DFT results

- GeBi2Te4, 2D sheet: HSE06@PBE E_vac − E_VBM 5.31 eV
- Au2PdAg (space group F-43m): DFT-PBE heat of formation -0.06 eV per atom
- BaCaMgTeO6 (space group F-43m), constrained to the BaSrMgTeO6 lattice: DFT-PBE effective mass of electrons 0.34 m_e
- ZrTiC2 (space group P4/mmm): DFT-PBE heat of formation -0.81 eV per atom
- tetragonal PdS: DFT (LDA) calculated bandgap 0.00 eV; vs experimental value: band gap = 1.6 eV
- MoAg (space group P4/mmm): DFT (LDA) volume 15.4 Å³ per atom
- tetragonal SnF2, (001) in-plane biaxial strain of +1%: PET-OMat-S (machine-learned potential) volume 19.7 Å³ per atom; vs experimental value: unstrained SnF2 (P212121): volume = 18.11 Å³/atom (diffraction)
- InAlSTe2, 2D sheet: DFT-PBE average distance from each atom to its closest neighbor 2.722 angstrom, vertical height h between the lowest and highest atoms 6.688 angstrom, a-axis length 3.924 angstrom, average Al-site bond length (3 nearest neighbors) 2.463 angstrom
- AuTe2Cl (space group Cmcm): r²SCAN+D3(BJ) volume 26.6 Å³ per atom; vs experimental value: volume = 26.16 Å³/atom (diffraction)
- dhcp Al (space group P63/mmc), +2% biaxial strain in the (0001) plane: EAM (force field) (remark: without LO-TO splitting) highest phonon wavenumber at q = 0 (without LO–TO splitting) 315 cm⁻¹
- WMo3O12 (space group Pm), uniaxial strain ε = -2.4% along [100]: DFT-PBEsol mh* (harmonic average over directions) 1.671 m_e
- ZnCdAl4Se8 (space group C2): r²SCAN+rVV10 (remark: doubtful: it includes the strain energy of another functional's geometry) heat of formation -0.96 eV per atom